Calculated properties

ZnGeO3 (C2/c), +2.4% uniaxial strain along [001] | PBE | average electron effective mass 0.29 m₀
Cr2As (P4/nmm, #129), (001) in-plane biaxial strain of +1% | LDA | lattice parameter along the a axis 3.493 Å | c-axis lattice parameter 6.151 Å | ρ_calc 7.917 g cm⁻³ | mean nearest-neighbor separation 2.413 Å | minimum distance from Cr to its nearest neighbors 2.384 Å | maximum distance from Cr to its first-shell neighbors 2.660 Å [measured: unstrained Cr2As (P4/nmm): a = 3.592, c = 6.344 Å (diffraction), density = 7.04 g/cm³]
Mg3ScGaO6 (R3m, #160), shear strain of +2.25% between the [1-100] and [0001] directions | r2SCAN | hole effective mass m_h* harmonically averaged over directions 1.299 m₀
ordered AlP0.5As0.5 (R3m, #160) | MACE-MPA-0+D3(BJ) (machine-learned potential) | bulk modulus 96 GPa
HfNbN2 (P3m1, #156) | MACE-MPA-0 (machine-learned potential) (remark: doubtful: it relaxed to a cell whose proportions differ from the given one's by over 8%) | G_VRH 38.65 GPa | polycrystalline Young's modulus (Hill) 109.0 GPa | c11 269.9 GPa | c12 177.9 GPa | c13 184.2 GPa | c33 213.6 GPa
AlBN2 (R3m, #160) | SevenNet-l3i5 (machine-learned potential) (remark: without LO-TO splitting) | highest phonon wavenumber at q = 0 (without LO–TO splitting) 965 cm^-1
NaZnAs (P4/nmm, #129) | PBE | cell volume per atom 21 A^3/atom
rhodium metal (Rh) (Fd-3m, #227) | PBE | ρ_calc 11.32 g cm⁻³ | mean nearest-neighbor separation 2.666 Å | lattice parameter along the a axis 7.130 Å | first-shell ⟨d⟩ at the Rh site 2.788 Å [measured: Rh (Fm-3m): density = 12.41 g/cm³ (wrought metal)]